DFT results

When KInS2 (R-3m) is calculated with GGA-PBEsol, the conduction-band effective mass is 0.21 m_0. In experiments on LuAuSn (F-43m), the volume is 23.58 Å³/atom (diffraction). When MgAgAs-type LuAuSn is calculated with GGA-PBE, the mean atomic volume is 25 Å3/atom.